Within HSE06, corrected for spin-orbit coupling, orthorhombic HoAu3 (Pmmn, #59) is found to have a formation energy of -0.73 eV per atom.
monoclinic SrMgF4 (P2_1, #4) (structure relaxed at the r²SCAN level) was studied in HSE06, where its calculated band gap equals 9.09 eV.
cubic HoIr2 (Fd-3m, #227) was studied in RPBE, where its lattice constant a equals 7.602 Å. Experiment gives HoIr2 (Fd-3m) a = 7.49 Å (C15 Cu2Mg type).
Within revTPSS, monoclinic K3Nb2AsSe11 (Cc, #9) is found to have a formation energy of -0.78 eV per atom.
beta-HfB2O5 was studied in PBE+D3, where its formation energy equals -2.84 eV per atom.
Cr3C2 (Pnma) was studied in HSEsol, where its lattice constant a equals 5.573 Å, its lattice constant b equals 2.758 Å and its lattice constant c equals 11.573 Å. Measurements on Cr3C2 (Pnma) find a = 5.533, b = 2.829, c = 11.472 Å (diffraction, on the paper's own axes).
cryolite-type K3YF6 (P2_1/c, #14) was studied in PBE, where its formation energy equals -3.34 eV per atom.
rhombohedral NaBO2 (R-3c, #167) was studied in r²SCAN+D4, where its volume equals 10.6 Å³ per atom. Measurements on NaBO2 (R-3c) find a volume of 11.08 Å³/atom (diffraction).